Formula  Symmetry  System  experimental value  Method  Remark  Result
Ga4AlP5  R3m  -2.25% biaxial strain in the (0001) plane  -  LDA  -  lattice parameter a 3.736 Å; unit-cell parameter c 47.34 Å; density 4.010 g/cm3; ⟨dNN⟩ 2.308 Å; shortest Ga nearest-neighbour distance 2.306 Å; maximum distance from Ga to its first-shell neighbors 2.334 Å
Ag2YTe2F  Cmmm  -  -  PET-MAD-S 1.6 (machine-learned potential)  -  formation enthalpy -1.32 eV/atom
Na3SbSe3  P213  -  -  PET-OMAD-S (machine-learned potential)  -  average volume per atom 25.1 Å^3/atom
CaRuO3  I4/mcm  -  -  MACE-MPA-0 (machine-learned potential)  -  lowest zone-center optical phonon frequency (negative if imaginary) -152.5 1/cm
Ga2Al2PAs3  P-4m2  +1% biaxial strain in the (001) plane  -  r²SCAN+D3(BJ)-ATM  -  electron effective mass 0.20 m0
Ge3HfF10  Pmmm  -  -  LDA  -  calculated band-gap energy 2.61 eV
In2Al3As5  R3m  -  -  PBE+SOC  -  electron effective mass 0.07 m0
rutile HfO2  P42/mnm  at 12 GPa  HfO2 (phase not stated) at ambient pressure: static permittivity = 25 (bulk value)  PBE  -  static k value 24.1
FePI  Pmn21  on the lattice of FeAsI  -  r2SCAN  -  lowest zone-center optical phonon frequency (negative if imaginary) 84.40 1/cm
ZrO2  P42/nmc  +0.75% biaxial strain in the (110) plane  unstrained ZrO2 (tetragonal, P42/nmc): highest zone-centre phonon = 648 cm⁻¹ (powder, Raman spectroscopy)  PBE  without LO-TO splitting  top zone-centre optical mode 615 1/cm
CrTiNbN3  P3m1  -  -  WC  -  N(E) within ~0.2 eV of EF 0.400 states/eV per atom; spin polarization near the Fermi level -8.36 %; max. atomic spin moment ms 2.088 Bohr magnetons
GaP  P63/mmc  -  GaP (F-43m): formation enthalpy = -101 kJ/mol  r2SCAN  doubtful: it includes the strain energy of another functional's geometry  formation enthalpy 0.01 eV/atom